| formula | space group | case | observed | theory | remark | result |
|---|---|---|---|---|---|---|
| Li3CaHf12N16 | Im-3m | - | - | r²SCAN | - | calculated band gap 0.00 eV |
| AgCuB2Se4 | P222_1, No. 17 | - | - | r²SCAN | - | volume 18.1 Å³/atom |
| TiPd5Hg2 | P4/mmm | - | - | r²SCAN | - | density 12.64 g/cm³; cohesive energy 3.68 eV/atom; states at Fermi level 0.229 per eV per atom |
| Ag2Mg2Fe(AsO4)3 | C2/c, No. 15 | temperature: 300, mass of: As, mass: 31.0 | - | Boltzmann equation in r2SCAN+U, with As's mass set to 31 | without scattering by spins | mean lattice thermal conductivity at 300 K by the Boltzmann equation in r2SCAN+U, with one element's mass changed 1.81 W/(m K); lattice thermal conductivity in its best direction at 300 K by the Boltzmann equation in r2SCAN+U, with one element's mass changed 2.28 W/(m K); lattice thermal conductivity in its worst direction at 300 K by the Boltzmann equation in r2SCAN+U, with one element's mass changed 1.26 W/(m K); ratio of the best direction's lattice thermal conductivity to the worst's at 300 K by the Boltzmann equation in r2SCAN+U, with one element's mass changed 1.82; mean lattice thermal conductivity with one isotope of each element at 300 K by the Boltzmann equation in r2SCAN+U, with one element's mass changed 1.82 W/(m K); lattice thermal conductivity along a at 300 K by the Boltzmann equation in r2SCAN+U, with one element's mass changed 1.90 W/(m K) |
| Cu2MgO4 | Fd-3m, No. 227 | - | - | r²SCAN | - | largest atomic moment 1.04 μB; magnetisation 0.65 T; lead of parallel spins over the best other order 9 meV per magnetic atom |
| ZnGa2GeN4 | I-42m, No. 121 | - | - | r²SCAN | - | rise of the highest Raman-active line for 1% of linear compression 28.0 cm⁻¹ |
| Zr10Al9C16 | P63mc | - | - | r²SCAN | - | energy of formation -0.67 eV/atom |
| Mg3Zr9C2N10 | P-3m1, No. 164 | - | - | r²SCAN | - | volume 11.9 Å³/atom |
| Sr2NiRh3O8 | R-3m, No. 166 | - | - | r²SCAN | - | shear modulus 55 GPa; Young's modulus 144 GPa |
| Li3B2C6 | P6/mmm | - | - | r²SCAN | - | phonon-limited resistivity at 300 K 8.4 μΩ cm |
| cadmium tin phosphide (CdSnP2) | P-4m2, No. 115 | temperature: 300 | CdSnP2 (chalcopyrite, I-42d): thermal conductivity 14 W/(m K) (300 K) | Boltzmann equation in r2SCAN+rVV10 | - | mean lattice thermal conductivity in r2SCAN with dispersion forces at 300 K 19.3 W/(m K); lattice thermal conductivity in its worst direction at 300 K by the Boltzmann equation in r2SCAN 17.01 W/(m K); ratio of the best direction's lattice thermal conductivity to the worst's at 300 K by the Boltzmann equation in r2SCAN 1.20; mean width of the phonons, as a share of their frequency, at 300 K by the Boltzmann equation in r2SCAN 0.40 %; share of the lattice thermal conductivity that is tunnelling between modes at 300 K by the Boltzmann equation in r2SCAN 0.00 % |
| Hf4Si3AsTe4 | P-42m, No. 111 | - | - | GGA-PBEsol | - | net moment 0.00 μB/atom |
| cesium hexabromotantalate(V) (CsTaBr6) | R-3, No. 148 | (14-50) surface plane | - | r2SCAN+rVV10 | - | surface energy 0.16 J/m2 |
| ordered Hf3Te1.5S0.5 | P4mm, No. 99 | - | - | GGA-PBEsol | - | net moment 0.00 μB/atom |
| In5Se2S4 | R-3m, No. 166 | - | - | r²SCAN | - | net moment 0.00 μB/atom |
| ZnCo2O4 | Fd-3m | temperature: 300, mass of: Co, mass: 27.0 | - | Boltzmann equation in the hybrid HSE06, with Co's mass set to 27 | - | mean lattice thermal conductivity at 300 K by the Boltzmann equation in HSE06, with one element's mass changed 47.88 W/(m K); lattice thermal conductivity in its best direction at 300 K by the Boltzmann equation in HSE06, with one element's mass changed 47.88 W/(m K); lattice thermal conductivity in its worst direction at 300 K by the Boltzmann equation in HSE06, with one element's mass changed 47.88 W/(m K); ratio of the best direction's lattice thermal conductivity to the worst's at 300 K by the Boltzmann equation in HSE06, with one element's mass changed 1.00; mean lattice thermal conductivity with one isotope of each element at 300 K by the Boltzmann equation in HSE06, with one element's mass changed 49.90 W/(m K); mean width of the phonons, as a share of their frequency, at 300 K by the Boltzmann equation in HSE06, with one element's mass changed 0.47 % |
| YSc3B8 | P6/mmm | - | - | r²SCAN | - | volume 10.5 Å³/atom |
| GaGe8As | Imm2, No. 44 | - | - | r²SCAN | - | net moment 0.00 μB/atom |
| delafossite silver indium oxide | R-3m, No. 166 | - | band gap 2.05 eV (3-layer polytype, powder, diffuse reflectance) | HSE | - | calculated band gap 1.63 eV |
| GeSi8As7 | P2/m | (101) surface | - | r²SCAN | - | work function 5.10 eV |
| Li6Mg3CrSi2O12 | P1, No. 1 | - | - | r2SCAN+U | - | energy of formation -2.72 eV/atom |
| InGe2SbTe6 | R3, No. 146 | temperature: 600, bands: hse06, carriers: holes, doping: 19 | - | strained cells' stresses (r2SCAN+rVV10) | - | longitudinal modulus, as AMSET was given it 45 GPa |
| SrNb2Si4O14 | Pc, No. 7 | - | - | r²SCAN | - | bulk modulus 86 GPa |
| Tl2La4Ag4Te9 | C2/m, No. 12 | - | - | r²SCAN | - | volume 33.5 Å³/atom |